According to DFT (PBEsol), HfTiCrN3 (P3m1) has a cell volume per atom of 9.7 Å³/atom.
According to EAM (force field), Al2Cu (P-3m1) (on the lattice of NiAl2) (remark: doubtful: it relaxed to a cell whose proportions differ from the given one's by over 8%) has a lowest q = 0 optical phonon frequency ν_opt (minus sign if imaginary) of 102.1 1/cm.
At the MACE-MPA-0 (machine-learned potential) level, cubic perovskite CdTiO3 (Pm-3m) shows a ΔH_f of -2.23 eV atom⁻¹. When CdTiO3 (R-3) is measured, the formation enthalpy is -1231 kJ/mol, or -2.551 eV/atom (298 K, Barin's thermochemical tables).
At the PBEsol+D3(BJ) level, AgCd (Pm-3m) shows an elastic stiffness c44 of 74.82 GPa and a Poisson's ratio (Hill) of 0.400.
According to DFT (PBE), Al2CoO4 spinel (+1.2% biaxial strain in the (001) plane) has a net magnetization of 0.00 μB/atom.
At the HSE06 hybrid DFT level, GaInN2 (P3m1) shows a computed minimum direct band gap of 1.231 eV. In the lab, In0.5Ga0.5N (alloy, wurtzite, P63mc) shows a band gap of 1.75 eV (film, 295 K, optical absorption).
At the r2SCAN meta-GGA level, bcc Fe (Im-3m) shows a Debye characteristic temperature from elastic data of 435.5 K. As measured, it has a Debye temperature of 470 K (α, bulk).
At the PET-OMat-S (machine-learned potential) level, Ir2RuWO8 (Cmmm) shows a lowest q = 0 optical phonon frequency ν_opt (minus sign if imaginary) of 158.8 1/cm.
According to PBE+D3, GaIn2Sb3 (C222) has an energy difference ΔE with respect to the I-4m2 ordered configuration of -2.929 meV atom⁻¹.
At the RPBE level, Ti2ZrPb3O9 (Cmm2) (at 7.5 GPa) shows a cell volume per atom of 13.3 Å³/atom.
At the DFT (PBE) level, CdZnLi2P2 (P-4m2) (+1% uniaxial strain along [100]) shows an energy relative to the unstrained structure of 0.523 meV atom⁻¹ and a longitudinal stress in uniaxial tension (+) or compression (−) of 1.023 GPa.
At the DFT-LDA level, ZrHfSr2O6 (I4/m) (+1.6% biaxial strain in the (001) plane) shows an energy relative to the unstrained structure of 6.704 meV atom⁻¹ and an average in-plane normal stress (+ tensile, − compressive) of 4.930 GPa.